First-principles data

Crystal; Space group; Functional; Result; experiment
C6H4ClN3; Fdd2; r2SCAN+rVV10; enthalpy of formation 0.16 eV/atom; -
MoVNb; I4mm, tetragonal; DFT (r2SCAN); "imaginary part of the interband dielectric function at 0.5 eV 86; imaginary part of the interband dielectric function at 0.75 eV 57; imaginary part of the interband dielectric function at 1 eV 58; imaginary part of the interband dielectric function at 1.25 eV 36; imaginary part of the interband dielectric function at 1.5 eV 31; imaginary part of the interband dielectric function at 2 eV 30"; -
TaCrCuS4; Imma, orthorhombic; DFT (r2SCAN); "elastic stiffness C44 45.6 GPa; elastic stiffness C55 46.1 GPa; elastic stiffness C66 37.0 GPa"; -
AlBa4P4; P4_2/nmc, tetragonal; r2SCAN+rVV10; "principal EFG component V_zz at the Ba site 4.86 ×10²¹ V/m²; quadrupole asymmetry parameter for barium 0.83; magnitude of C_Q(Ba) 27.7 MHz; position of the highest-frequency peak in the barium NQR spectrum 15.4 MHz; principal EFG component V_zz at the Al site 0.37 ×10²¹ V/m²; quadrupole asymmetry parameter for aluminum 0.00"; -
GaZr3O; Cmcm, orthorhombic; DFT (r2SCAN); "R at λ = 450 nm 48 %; R at λ = 550 nm 50 %; R at λ = 633 nm 47 %; R at λ = 650 nm 47 %"; -
FeBe2F6; C2/c, monoclinic; r2SCAN+U; μ_Fe 3.46 μB; -
LiBiTi2O6; R3; DFT (r2SCAN); "in-plane (ab) electron effective mass 3.6 mₑ; electron mass parallel to the c-axis 2.4 mₑ"; -
MnCaF5; C2/c, monoclinic; r2SCAN+U; "Néel temperature T_N 13 K; magnetic transition temperature from mean-field theory (MFT) 84 K; Curie–Weiss temperature -82 K; magnon bandwidth W 11 meV; largest spin-wave velocity 6.4 km s⁻¹; minimum spin-wave velocity 0.31 km s⁻¹"; -
GaRb3O3; C2/m, monoclinic; DFT (r2SCAN); "occupation n_2p per O atom 5.2; DOS-weighted average of E − E_VBM over occupied O 2p states -0.98 eV"; -
Ta2CrO5N; P1, triclinic; r2SCAN+U; "modulus of elasticity in shear 114 GPa; elastic modulus 294 GPa; lateral contraction ratio ν 0.29; theoretical density 8.33 g/cm3; bulk modulus of elasticity 232 GPa; A_U 1.5"; -
Ag2PbSeS; I4cm; r2SCAN+rVV10; calculated VBM–CBM gap 0.77 eV; -
TlRbFr2Cl6; Fm-3m, cubic; r2SCAN+rVV10; "energy above the convex hull 21 meV per atom; theoretical density 4.45 g/cm3; formation energy with SOC -1.792 eV/atom"; -
Au2Rb3CsP2; Pm, monoclinic; r2SCAN+rVV10; "hole mass along an axis tilted 13° from [10−1] 1.3 mₑ; b-axis hole effective mass 1.9 mₑ; hole mass along an axis tilted 11° from [101] 2.7 mₑ"; -
CrAlSe3; P2_1/m, monoclinic; hybrid DFT (HSE06); calculated VBM–CBM gap 1.78 eV; -
CdGdCsO3; Cmcm, orthorhombic; r2SCAN shifted to the HSE06 gap; "E_onset (direct absorption, α = 1/μm) 3.81 eV; calculated excess of the optical onset over the energy gap 0.29 eV; E_onset (direct absorption, α = 10/μm) 4.74 eV; direct optical absorption coefficient α at λ = 589 nm 0.00 per μm; ideal solar cell efficiency for a 0.5 μm thick absorber with direct absorption only 0.3 %"; -
BiSeAt; P3m1, trigonal; r2SCAN+rVV10; volume 35.5 Å^3/atom; -
AlSc2Na3O6; C2/m, monoclinic; r2SCAN+SOC; "spin splitting ΔE_VB 0.00 meV; valence-band spin-splitting constant 0.00 eV Å; spin-orbit-induced spin splitting in the conduction band 0.00 meV; conduction-band spin-splitting coefficient α 0.00 eV Å"; -
PuTh2N5; C2/c, monoclinic; DFT (r2SCAN); "NN Pu–N separation 1.93 Å; NN Th–N separation 2.30 Å"; -
C6H5AgN2O2S; P21/c; r2SCAN+rVV10; volume 10.2 Å^3/atom; volume = 10.81 Å³/atom (293 K, diffraction)
Bi2MgO5; Pbca; r2SCAN shifted to the HSE06 gap; "calculated excess of the optical onset over the energy gap 0.61 eV; E_onset (direct absorption, α = 10/μm) 2.84 eV; direct optical absorption coefficient α at λ = 589 nm 0.32 per μm; ideal solar cell efficiency for a 0.5 μm thick absorber with direct absorption only 13.9 %"; -
GaRuFeNb; F-43m, cubic; hybrid DFT (HSE06); calculated VBM–CBM gap 0.00 eV; -
Zn2AgCa3; P4/mmm, tetragonal; DFT (r2SCAN); "occupation n_4d per Ag atom 9.9; occupied Ag 4d band centre relative to E_F -4.98 eV; occupation n_3d per Zn atom 10; occupied Zn 3d band centre relative to E_F -7.18 eV"; -
FeK6Br8; I4/mmm, tetragonal; r2SCAN+U+rVV10; enthalpy of formation -1.73 eV/atom; -
MnSr2SbSe5; Cmc2_1, orthorhombic; r2SCAN+rVV10; enthalpy of formation -1.30 eV/atom; -
AgBaI3; C2/m, monoclinic; r2SCAN+rVV10; "occupation n_4d per Ag atom 9.9; DOS-weighted average of E − E_VBM over occupied Ag 4d states -2.76 eV; occupation n_5p per Ba atom 6.0; DOS-weighted average of E − E_VBM over occupied Ba 5p states -12.82 eV; occupation n_5p per I atom 5.6; DOS-weighted average of E − E_VBM over occupied I 5p states -1.83 eV"; -
SnAg4Ca5; P4/mmm, tetragonal; DFT (r2SCAN); bandgap calculated with spin–orbit coupling (SOC) 0.00 eV; -
Ti3O5; Cmc2_1, orthorhombic; r2SCAN+U shifted to the HSE06 gap; "calculated excess of the optical onset over the energy gap 0.24 eV; E_onset (direct absorption, α = 10/μm) 1.94 eV; direct optical absorption coefficient α at λ = 589 nm 29 per μm; ideal solar cell efficiency for a 0.5 μm thick absorber with direct absorption only 24.7 %"; -
ludwigite-type Cu2FeO5B; -; r2SCAN+U; CBM effective mass 19.00 mₑ; -
K4PbNp3O12; Im-3m; DFT (r2SCAN); "modulus of elasticity in shear 45.9 GPa; elastic modulus 120 GPa; lateral contraction ratio ν 0.31; theoretical density 6.49 g/cm3; bulk modulus of elasticity 104 GPa; A_U 1.7"; -
SnAl2SrSi; P3m1, trigonal; DFT (r2SCAN); enthalpy of formation -0.31 eV/atom; -
BiAuPd4; C2/m, monoclinic; DFT (r2SCAN); calculated VBM–CBM gap 0.00 eV; -
MgCaS2; P4/mmm, tetragonal; DFT (r2SCAN); volume 20.6 Å^3/atom; -